NbMo2CrN4 in P3m1 was studied in DFT (r2SCAN), where its DOS near EF (about ±0.2 eV) equals 0.528 states/eV per atom.

tetragonal Al₆CaSc in P4/mmm was studied in DFT-PBEsol, where its V/N equals 18.0 Å³ per atom.

trigonal Al₂C₂CrZr₃ in P3m1 was studied in AM05, where its net magnetization equals 0.12 μ_B/atom.

CuAu-type In₀.₅Ga₀.₅P (ε_biax = +1.2% in the (001) plane) was studied in mBJ, where its hole conductivity effective mass (directional harmonic mean) equals 0.282 m₀.

Within optB88-vdW, Pd3NiSn2Sb6 in R-3 is found to have a DOS near EF (about ±0.4 eV) of 0.433 states/eV per atom.

Within DFT (r2SCAN), tetragonal CdLi₂S₄Sn in I4̄2m is found to have a V/N of 22.7 Å³ per atom. Experimentally, CdLi2S4Sn (Pmn21) has a volume of 22.48 Å³/atom (296 K, diffraction).

Within SevenNet-l3i5 (machine-learned potential), monoclinic Al₂SSeTe in Cm is found to have a lowest optical-branch frequency at the BZ center (negative for an imaginary mode) of 50.99 cm⁻¹.

rhombohedral ordered In₀.₄Al₀.₆P in R3m (ε_biax = +2% in the (0001) plane) was studied in DFT (LDA), where its hole conductivity effective mass (directional harmonic mean) equals 0.266 m₀.

Within r2SCAN+D3(BJ), C12H8N2S4 in P-1 is found to have a ρ of 1.703 g/cm3, a ⟨dNN⟩ of 1.262 Å, a lattice parameter a of 3.845 Å, a lattice constant b of 8.135 Å, a length of lattice vector c of 9.980 Å and a mean radius of the first coordination shell around the sulfur site of 1.507 Å.

Within DFT (LDA), trigonal CaSe₃Sn₂ in P3̄m1 is found to have a median photon energy of the optical transitions of 2.836 eV.

Within DFT (LDA), tetragonal Al₄FeMn₃ in P4/mmm is found to have a net magnetization of 0.74 μ_B/atom.

Within DFT (r2SCAN), CaCu in P63/mmc is found to have a computed bandgap energy of 0.00 eV.

Within MACE-MPA-0 (machine-learned potential), cubic CoNbTaTi in F4̄3m is found to have a bulk elastic modulus of 200 GPa.

Within DFT (r2SCAN), Hg5S2Te3 in I-4m2 (+1.12% shear strain between [001] and [110]) is found to have a computed bandgap energy of 0.00 eV.

orthorhombic Al₅CoPtTa in Pmm2 was studied in EAM (force field) (remark: doubtful: it relaxed to a cell whose proportions differ from the given one's by over 8%), where its bulk elastic modulus equals 126 GPa.

Within MACE-MPA-0 (machine-learned potential), orthorhombic MgPb₃Se₃Te in Pmm2 is found to have an E_form of -0.64 eV atom⁻¹.

PtS2F2 in C2/m (on the lattice of NiS2F2) was studied in r2SCAN+rVV10, where its DOS near EF (about ±0.2 eV) equals 0.511 states/eV per atom.

alpha-As₂Te₃ (uniaxial strain ε = +1% along [001]) was studied in r2SCAN+D3(BJ), where its E(ε) − E(0) equals 0.305 meV per atom and its uniaxial stress (+ tensile, − compressive) equals 0.361 GPa.

Within DFT (r2SCAN), tetragonal B₂CPt₂Y in I4/mmm (uniaxial strain ε = +2% along [001]) is found to have a lattice parameter a of 3.758 Å, a length of lattice vector c of 11.02 Å, a ρ of 10.94 g/cm3, a ⟨dNN⟩ of 1.942 Å, a shortest C nearest-neighbour distance of 1.487 Å and a maximum first-shell C–neighbour separation r_max of 1.487 Å. In experiments on unstrained B2CPt2Y (I4/mmm), a = 3.79, c = 10.71 Å.

Within MACE-MPA-0 (machine-learned potential), trigonal AgAuCe₂Sn₂ in P3m1 is found to have a V/N of 25.3 Å³ per atom.

Within DFT-PBEsol, cubic Hf₂NOZr₆ in Fm3̄m (uniaxial strain ε = +0.5% along [110]) is found to have a V/N of 18.2 Å³ per atom.

Within PET-OMat-S (machine-learned potential), Sn3Ge2SiN8 in R3m (+0.5% uniaxial strain along [1-100]) is found to have a V/N of 11.6 Å³ per atom.

orthorhombic HgS₃Se₂Zn₄ in Imm2 was studied in r2SCAN+SOC, where its computed bandgap energy equals 1.25 eV.

Within DFT (r2SCAN), triclinic As₂CdCoMgO₈ in P1 is found to have a net magnetization of 0.23 μ_B/atom.